Compound  Space group  Theory  Result  observed
Heusler Au2ZrIn  Fm-3m  r²SCAN  mean atomic volume 19.4 Å^3/atom  volume = 19.05 Å³/atom (diffraction)
C20H8F6O6  P-1  HSE  computed bandgap 4.69 eV  -
V4O5F7  P1  r2SCAN+U  computed bandgap 1.35 eV  -
ZrSb(PO4)3  R3c  r²SCAN  electron effective mass m* 0.52 m_0  -
MoPd  Pmma  r²SCAN  smallest molybdenum–molybdenum separation d_min 2.72 angstrom; smallest palladium–palladium separation d_min 2.72 angstrom  -
V5W4Zn  P4/mmm  r²SCAN  incompressibility 210 GPa  -
Ta2Nb  I4/mmm  r²SCAN  formation energy 0.00 eV per atom  -
ZnGaAlTe4  I-4  r2SCAN shifted to the HSE06 gap + spin-orbit coupling  n∞ 2.83; electronic contribution to the dielectric constant 8.02; index of refraction at 589 nm 3.22; birefringence Δn at long wavelengths 0.007; optical anisotropy Δn (589 nm) 0.019; threshold energy for direct absorption of 1 per micrometer 2.35 eV  -
ordered Sr2Sb0.5As0.5  P4/mmm  r2SCAN+rVV10  L* value 52; CIELAB a* 3; CIE b* -11; chroma (C*ab) 11  -
tetragonal BaTiO3  -  HSE  computed smallest direct band-gap energy Eg,dir 3.77 eV; bandgap calculated with spin–orbit coupling (SOC) 3.31 eV  smallest direct gap = 3.05 eV (tetragonal, single crystal, 298 K, from k^2 extrapolation, optical absorption edge), band gap = 3.3 eV (tetragonal)
SnI3Cl  P21  r2SCAN+rVV10  mean Bader effective charge QB of Sn 1.47 e; mean Bader effective charge QB of I -0.30 e; mean Bader effective charge QB of Cl -0.56 e  -
Zr3RhPd2  Cmmm  r²SCAN  Fermi-level density of states 0.98 per eV per atom  -